Calculated properties

Task: estimate the DFT (PBEsol) result for NbMoPtAl5 [Pmm2].
Answer: average volume per atom 15.2 Å3/atom

Task: estimate the DFT (PBEsol) result for YPb3 [Pm-3m, #221].
Answer: average volume per atom 27.6 Å3/atom
When YPb3 (Pm-3m) is measured, the volume is 27.89 Å³/atom (diffraction).

Task: estimate the DFT (r2SCAN) result for CrCo4Ga3 [P4/mmm, #123] (at 4 GPa).
Answer: average volume per atom 11.4 Å3/atom

Task: estimate the hybrid DFT (HSE06) result for InGa3Sb2As2 [R3m, #160] (at 8 GPa).
Answer: average volume per atom 24.4 Å3/atom

Task: estimate the DFT (r2SCAN) result for inverse trirutile Cr2TeO6 (no spin).
Answer: average volume per atom 10.4 Å3/atom
Experimentally, Cr2TeO6 (P42/mnm) has a volume of 10.35 Å³/atom (diffraction).

Q: What does MACE-MPA-0 (machine-learned potential) give for CuCrS2 [P63/mmc, #194]?
A: The average volume per atom is 18.6 Å3/atom.
Experiment gives CuCrS2 (R3m) a volume of 16.35 Å³/atom (diffraction).

Q: What does MACE-MPA-0 (machine-learned potential) give for SrGaTaSe5 [C2/c, #15]?
A: The average volume per atom is 27.5 Å3/atom.

Task: estimate the SevenNet-0 (machine-learned potential) result for Sn5STe4 [R-3m].
Answer: average volume per atom 31.2 Å3/atom